Computed values

We ran rev-vdW-DF2 on a substitutional As impurity at the Se site (AsSe) (next to 3 Ge) in rhombohedral GeSb2Se4 (space group R3m) (1 of 16 replaced) and found that its lattice constant a is 4.010 Å, its lattice constant c is 38.55 Å, its mean distance from the doped site to its 3 nearest neighbours is 2.618 Å and its change in volume per atom is -1.574 %. We ran PBE on a substitutional Cd impurity at the Tl site (CdTl) in rhombohedral TlIn (space group R-3m) (1 of 16 replaced) and found that its lattice constant a is 3.452 Å, its lattice constant c is 17.02 Å, its mean distance from the doped site to its 12 nearest neighbours is 3.419 Å and its change in volume per atom is -0.941 %. We ran PBE on BaHgO2 (space group R-3m) and found that its lattice constant a is 4.205 Å, its lattice constant c is 19.61 Å, its density is 6.135 g/cm³, its mean distance to the nearest neighbour is 2.184 Å and its shortest distance between two atoms is 1.998 Å. In the lab, it shows a = 4.099, c = 19.355 Å (powder, diffraction). When a substitutional Al impurity at the Hg site (AlHg) (site 2 of 3) in trigonal ordered Hg0.5Zn0.5S (space group P3m1) (1 of 9 replaced) is calculated with PBE, the lattice constant a is 4.022 Å, the lattice constant c is 19.99 Å, the mean distance from the doped site to its 4 nearest neighbours is 2.290 Å and the change in volume per atom is -0.559 %.